Computed values

Task: estimate the DFT-HSE06 result for triclinic ordered Si0.5Ge0.5O2 [#1] (pressurized to 4 GPa).
Answer: cell volume per atom 12 Å^3/atom

Q: What does WC give for tetragonal Al2 Ca1 Cu1 Ga1 [#107]?
A: The cell volume per atom is 18 Å^3/atom.

Task: estimate the r2SCAN+D3(BJ)-ATM result for orthorhombic Ba1 La2 Mg1 O5 [#71].
Answer: cell volume per atom 15 Å^3/atom

Q: What does SG4 give for tetragonal Cu1 Ir2 Ta1 [#123]?
A: The cell volume per atom is 14 Å^3/atom.

Task: estimate the r2SCAN+D3(BJ)-ATM result for CsNaPdH2 [I4mm].
Answer: cell volume per atom 22 Å^3/atom

Q: What does DFT-r2SCAN give for MgLaLuSiO6 [R3]?
A: The cell volume per atom is 11 Å^3/atom.

Task: estimate the DFT-PBEsol result for tetragonal Ir3 La1 Ti2 [#123].
Answer: cell volume per atom 17 Å^3/atom

Q: What does PET-OMat-S (machine-learned potential) give for orthorhombic C1 Hf2 N2 Ta2 [#44]?
A: The cell volume per atom is 13 Å^3/atom.

Q: What does HISS give for tetragonal Cd1 Fe2 Ti8 Zn1 [#139] (uniaxial strain ∥ [001]: +1.5%)?
A: The cell volume per atom is 16 Å^3/atom.

Task: estimate the optPBE-vdW result for Heusler MnPd2Sn.
Answer: cell volume per atom 17 Å^3/atom
Experiment gives it a volume of 16.25 Å³/atom (diffraction).

Task: estimate the r2SCAN+D3(BJ) result for tetragonal Al1 As2 In2 Sb1 [#119].
Answer: cell volume per atom 28 Å^3/atom

Q: What does SevenNet-0 (machine-learned potential) give for orthorhombic ordered Zn0.5Cd0.5Te [#31]?
A: The cell volume per atom is 34 Å^3/atom.